First-principles data

| Crystal | Space group | System | Theory | Remark | Result | experimental value |
|---|---|---|---|---|---|---|
| CoPdGe2 | P21, #4 | - | vdW-DF-cx | doubtful: it includes the strain energy of another functional's geometry | formation energy from the elements -0.25 eV atom⁻¹ | - |
| Mn2Al4O9 | Pbam, #55 | - | PBE+U | - | formation energy from the elements -2.80 eV atom⁻¹ | - |
| MgNi2O4 | Fd-3m, #227 | ferromagnetic | HSE06 | - | highest spin moment of any atom 1.153 μ_B | - |
| Sc3RuIr2P3 | Amm2, #38 | ε_biax = -2% in the (010) plane | PBEsol | - | volume 14.4 Å3/atom | - |
| ordered Ge2.5Sn0.5N4 | Pm, #6 | - | r²SCAN0 | - | computed band gap 3.75 eV | - |
| Cs2AgTaS4 | Fddd, #70 | uniaxial strain ε = -1.5% along [100] | PBEsol | - | volume 31.3 Å3/atom | unstrained Cs2AgTaS4 (Fddd): volume = 32.40 Å³/atom (diffraction) |
| ordered Mg0.2Zn0.8O | R3m, #160 | - | rigid-ion Morse (force field) | without LO-TO splitting | ω_max(Γ) 697 cm-1 | - |
| ordered Ga0.625Al0.375P0.5As0.5 | Cm, #8 | - | PBEsol | doubtful | electron band mass 0.35 m_0 | - |